Calculated properties

Within PBE, NiCoO2 (space group R-3m) (on the lattice of PdCoO2) (remark: doubtful) is found to have a density of states within about 0.2 eV of the Fermi level of 0.754 states/eV per atom, a mean Fermi velocity of 1.537 10⁵ m/s and a spin polarisation near the Fermi level of -29.56 %.
Within r2SCAN+rVV10, Ni4GeSi3 (space group Pm) is found to have a density of states within about 0.2 eV of the Fermi level of 0.247 states/eV per atom.
PtPd2Ni3Si3 (space group Pm) (+2% biaxial strain in the (001) plane) was studied in PBE, where its density of states within about 0.2 eV of the Fermi level equals 0.254 states/eV per atom, its energy relative to the unstrained cell equals 4.938 meV/atom and its mean in-plane stress, positive in tension equals 2.970 GPa.
face-centered cubic Al (pressure: 6 GPa) was studied in PBE+D3, where its density of states within about 0.2 eV of the Fermi level equals 0.350 states/eV per atom and its mean Fermi velocity equals 14.98 10⁵ m/s.
Within r2SCAN, ordered Ga2S1.5Te1.5 (space group C2/m) is found to have a density of states within about 0.2 eV of the Fermi level of 0.217 states/eV per atom.
MgAg4Cd2Sn (space group R-3m) was studied in PBE, where its density of states within about 0.2 eV of the Fermi level equals 0.271 states/eV per atom.
Within rev-vdW-DF2, TaWN2 (space group Pmm2) (biaxial ε∥ = +3%, (100) plane) is found to have a density of states within about 0.2 eV of the Fermi level of 0.418 states/eV per atom, a mean Fermi velocity of 4.720 10⁵ m/s, an energy relative to the unstrained cell of 40.50 meV/atom and a mean in-plane stress, positive in tension of 19.30 GPa.
gupeiite (Fe3Si) was studied in WC, where its density of states within about 0.2 eV of the Fermi level equals 0.903 states/eV per atom, its mean Fermi velocity equals 1.912 10⁵ m/s, its spin polarisation near the Fermi level equals 22.00 % and its largest spin moment on one atom equals 2.418 μB. In the lab, Fe3Si (Fm-3m) shows an ordered moment of 2.15 μB (Cu2MnAl type, for Fe, Fe II site).
Ni2AgCuAl2 (space group Amm2) was studied in AM05, where its density of states within about 0.2 eV of the Fermi level equals 0.374 states/eV per atom.
Within LDA, TiMo3N2 (space group Imm2) (biaxial ε∥ = +2%, (001) plane) is found to have a density of states within about 0.2 eV of the Fermi level of 0.443 states/eV per atom, an energy relative to the unstrained cell of 17.77 meV/atom and a mean in-plane stress, positive in tension of 11.66 GPa.
HfGeS4 (space group Cmmm) (pressure: 1 GPa) was studied in PBE, where its density of states within about 0.2 eV of the Fermi level equals 0.162 states/eV per atom.
Cu2MnSn (space group Cmcm) (-0.75% biaxial strain in the (100) plane) was studied in LDA, where its density of states within about 0.2 eV of the Fermi level equals 0.481 states/eV per atom, its spin polarisation near the Fermi level equals -27.21 % and its largest spin moment on one atom equals 3.818 μB. Experimentally, unstrained Cu2MnSn (Heusler, Fm-3m) has an ordered moment of 4.1 μB (for Mn).
Within vdW-DF-cx, BaTaInSi2 (space group Cmmm) is found to have a density of states within about 0.2 eV of the Fermi level of 0.715 states/eV per atom.
Within PBEsol, CoCu (space group Pmmn) is found to have a density of states within about 0.2 eV of the Fermi level of 0.867 states/eV per atom, a mean Fermi velocity of 3.090 10⁵ m/s, a spin polarisation near the Fermi level of -61.54 %, a shear modulus (Hill average) of 78.98 GPa, a Young's modulus (Hill average) of 208.4 GPa and a largest spin moment on one atom of 1.500 μB.
LaPd2Sb2 (space group P4/nmm) (+1% biaxial (100) strain at constant perpendicular cell length) was studied in PBEsol, where its density of states within about 0.2 eV of the Fermi level equals 0.381 states/eV per atom, its energy relative to the unstrained cell equals 3.104 meV/atom and its mean in-plane stress, positive in tension equals 2.168 GPa.
VSSe (space group P-6m2) was studied in rev-vdW-DF2, where its density of states within about 0.2 eV of the Fermi level equals 0.583 states/eV per atom, its spin polarisation near the Fermi level equals -23.84 % and its largest spin moment on one atom equals 0.729 μB.
rock-salt TiN (space group Fm-3m) was studied in LDA, where its density of states within about 0.2 eV of the Fermi level equals 0.390 states/eV per atom, its mean Fermi velocity equals 7.515 10⁵ m/s, its shear modulus (Hill average) equals 213.2 GPa, its Young's modulus (Hill average) equals 525.0 GPa, its elastic constant C11 equals 698.3 GPa and its elastic constant C12 equals 139.6 GPa. Experiment gives it a shear modulus of 192 GPa (cubic), a Young's modulus of 340 GPa, a C11 of 631 GPa (cubic) and a C12 of 165 GPa (cubic).
L10 MnPd (space group P4/mmm) was studied in PBEsol (remark: not the ground state), where its density of states within about 0.2 eV of the Fermi level equals 0.448 states/eV per atom, its mean Fermi velocity equals 5.527 10⁵ m/s, its spin polarisation near the Fermi level equals -35.69 % and its largest spin moment on one atom equals 3.766 μB. When MnPd (CuAuI type, P4/mmm) is measured, the ordered moment is 4.4 μB (for Mn, 298 K, neutron diffraction).
Within r2SCAN, ScNbC2 (space group R-3m) (+1% biaxial strain in the (0001) plane) is found to have a density of states within about 0.2 eV of the Fermi level of 0.140 states/eV per atom.
B2 NiGa was studied in LDA, where its density of states within about 0.2 eV of the Fermi level equals 0.464 states/eV per atom and its mean Fermi velocity equals 6.610 10⁵ m/s.
bcc V was studied in PBEsol, where its density of states within about 0.2 eV of the Fermi level equals 1.709 states/eV per atom, its mean Fermi velocity equals 4.091 10⁵ m/s and its melting point equals 2222 K. Experiment gives it a melting point of 1920 °C, or 2193 K (bcc).
Within RPBE, Mg2CdPb (space group Pmm2) (-3% biaxial strain in the (100) plane) (remark: doubtful: the k-mesh, or the interpolation on it, may be too coarse) is found to have a density of states within about 0.2 eV of the Fermi level of 0.397 states/eV per atom and a mean Fermi velocity of 9.442 10⁵ m/s.
LiLaGeP2 (space group Pmmm) was studied in PBE (remark: doubtful), where its density of states within about 0.2 eV of the Fermi level equals 0.295 states/eV per atom.
CdSnSe2 (space group P4mm) was studied in TPSS, where its density of states within about 0.2 eV of the Fermi level equals 0.186 states/eV per atom and its mean Fermi velocity equals 4.394 10⁵ m/s.
Within PW91, RuBiO3 (space group Pm-3m) is found to have a density of states within about 0.2 eV of the Fermi level of 0.749 states/eV per atom, a spin polarisation near the Fermi level of -45.17 % and a largest spin moment on one atom of 0.650 μB.
HgIn (space group R-3m) was studied in RPBE+D3, where its density of states within about 0.2 eV of the Fermi level equals 0.439 states/eV per atom and its mean Fermi velocity equals 11.91 10⁵ m/s.
Within PBE, Au2AgInSn (space group P-6m2) is found to have a density of states within about 0.2 eV of the Fermi level of 0.364 states/eV per atom.
Within r2SCAN, Sn2CGe (space group P-4m2) is found to have a density of states within about 0.2 eV of the Fermi level of 0.094 states/eV per atom, a shear modulus (Hill average) of 46.86 GPa, a Young's modulus (Hill average) of 117.7 GPa, an elastic constant C11 of 143.2 GPa, an elastic constant C12 of 41.10 GPa and an elastic constant C13 of 55.80 GPa.
Ti2WVSi4 (space group Pmmm) was studied in PBEsol, where its density of states within about 0.2 eV of the Fermi level equals 0.550 states/eV per atom.
Within PBE, PtPdAuIn (space group Pmm2) (biaxial ε∥ = -0.5%, (001) plane) is found to have a density of states within about 0.2 eV of the Fermi level of 0.283 states/eV per atom, a mean Fermi velocity of 8.412 10⁵ m/s, an energy relative to the unstrained cell of 0.514 meV/atom and a mean in-plane stress, positive in tension of -0.992 GPa.
TaReSe4 (space group P-6m2) (at 1.5 GPa) was studied in PBE, where its density of states within about 0.2 eV of the Fermi level equals 0.786 states/eV per atom.
Within PBE, β-FeB (biaxial ε∥ = -2.4%, (100) plane) is found to have a density of states within about 0.2 eV of the Fermi level of 0.725 states/eV per atom, a spin polarisation near the Fermi level of -72.06 %, a largest spin moment on one atom of 1.246 μB and a mean in-plane stress, positive in tension of -11.34 GPa. Experiment gives unstrained FeB (Pnma) an ordered moment of 1.1 μB (for Fe, 4 K, magnetisation).